Computed values

* LiPbN (space group #131), at 4.5 gigapascals: GGA-PBE atomic volume 16 Å^3/atom
* CaPb₂Zr₃O₉ (space group #38), uniaxial strain ε = +2% along [010]: GGA-PBEsol strain energy per atom 3.152 meV atom⁻¹, uniaxial stress (tension positive) 3.604 GPa
* c-boron nitride: r2SCAN+rVV10 ΔE relative to P63/mmc 22.50 meV atom⁻¹
* cesium cadmium fluoride (space group #221), at the lattice parameters of CsPbF₃: PET-OMat-S+D3(BJ) (machine-learned potential) frequency of the lowest Γ-point optical mode (negative values denote imaginary frequencies) 39.84 cm^-1
* In₂Ga₆Se₅S₃ (space group #156), uniaxial strain ε = -1.6% along [112̄0]: PBE+D3(BJ) atomic volume 24 Å^3/atom
* La₃Pt₃Sb₄ (space group #220): r²SCAN mass per unit volume 9.736 g cm⁻³, average nearest-neighbor distance ⟨dNN⟩ 2.881 Å, a 10.05 Å, average Sb-site bond length (3 nearest neighbors) 2.797 Å
* magnesium chromite (space group #227): GGA-PBEsol (remark: not the ground state) a 8.330 Å, mass per unit volume 4.420 g cm⁻³, average nearest-neighbor distance ⟨dNN⟩ 1.979 Å, shortest Mg–neighbor distance in the first coordination shell 1.975 Å, longest Mg bond length in the first coordination shell 1.975 Å [observed: a = 8.333 Å (picrochromite, spinel, 299 K, X-ray diffraction), density 4.4 g/cm³ (spinel)]
* Pt₃Zn₃Sn₂ (space group #160): PET-OMAD-S (machine-learned potential) E_form -0.2 eV atom⁻¹
* alpha-lithium oxide, biaxially strained by -2% in the (111) plane: LAK (remark: doubtful: the cell isn't fully relaxed) frequency of the lowest Γ-point optical mode (negative values denote imaginary frequencies) 444.3 cm^-1
* mercurous iodide (space group #186): rev-vdW-DF2 atomic volume 39 Å^3/atom [observed: HgI (I4/mmm): volume 35.39 Å³/atom (diffraction)]
* BaPbTiSnO₆ (space group #216), uniaxial strain ε = -2.4% along [001]: DFT-LDA atomic volume 13 Å^3/atom
* CsLaZr2Se6 (space group P-6m2): AM05 (remark: doubtful: it includes the strain energy of another functional's geometry) E_form -1.3 eV atom⁻¹
* aluminum chloride, freestanding sheet, biaxially strained in plane by +2%: HSE06@PBE electron affinity (EA) 2.0 eV
* MnSb₂F₁₂, freestanding sheet, uniaxial strain of +1.5% in the sheet plane, transverse to the shortest primitive vector: r²SCAN lateral strain ε_lat (in-plane) -0.457 %
* antimony oxysulfide, freestanding sheet, uniaxial strain of +4.8% in the sheet plane, transverse to the shortest primitive vector: r²SCAN a 4.035 Å, cell parameter along the b axis 10.71 Å, average nearest-neighbor distance ⟨dNN⟩ 2.276 Å, thickness t measured between outermost atomic centres 2.915 Å, shortest S–neighbor distance in the first coordination shell 2.414 Å, longest S bond length in the first coordination shell 2.737 Å
* AgCr2ReO8 (space group I-4): PBE+U atomic volume 13 Å^3/atom